crystal & symmetry & case & theory & remark & result & experiment \\
\hline
Re$_6$AlGe & Pm$\bar{3}$ & - & r2SCAN & - & electronic DOS in a window of about ±0.2 eV centered on the Fermi energy 0.764 states/eV per atom & - \\
HfAu$_2$Cu & P4/mmm & - & AM05 & - & electronic DOS in a window of about ±0.2 eV centered on the Fermi energy 0.645 states/eV per atom; average electron speed at the Fermi level 4.586 10⁵ m/s & - \\
YZrPSe & R3m & - & PBEsol & - & V/N 20.7 Å³/atom & - \\
Sr$_2$ThLi$_2$S$_5$ & C2/m & - & DD-RSH-CAM & - & calculated lowest direct bandgap 3.266 eV & - \\
BaSr$_2$S$_3$ & Immm & - & HSEsol & - & K$_0$ 52 GPa & - \\
Nb$_{10}$CoRh & C2/m & -3% biaxial strain in the (100) plane & PBEsol & - & first-shell Co bond distance (max.) 2.823 Å; ε$_{zz}$ (z normal to the (100) plane) 3.703 % & - \\
LuInSe$_2$ & R3m & -0.5% biaxial strain in the (0001) plane & PBEsol & - & V/N 26.1 Å³/atom & - \\
Pb2GeSn & P3m1 & - & r²SCAN+SOC & - & calculated energy gap 0.00 eV & - \\
Zr$_2$Ni$_2$Sn & Cmmm & - & LDA & - & electronic DOS in a window of about ±0.2 eV centered on the Fermi energy 0.617 states/eV per atom & - \\
EuFCl & P4/nmm & - & PBEsol & - & unit-cell parameter a 4.020 Å; length of lattice vector c 6.909 Å; ρ$_{calc}$ 6.139 g/cm³; average distance from each atom to its closest neighbor 2.651 Å & a = 4.118, c = 6.972 Å \\
Sr2Y2CuAgSe6 & Amm2 & - & PBEsol & - & lowest zone-center optical phonon frequency (negative if imaginary) 42.20 cm-1; mean electronic dielectric constant ε$_∞$ 7.888; direction-averaged n(0) 2.808 & - \\
Al$_5$N$_2$PAs$_2$ & R3m & at 2 GPa & r2SCAN & without LO-TO splitting & highest-frequency Γ mode without LO–TO splitting 732 cm-1 & - \\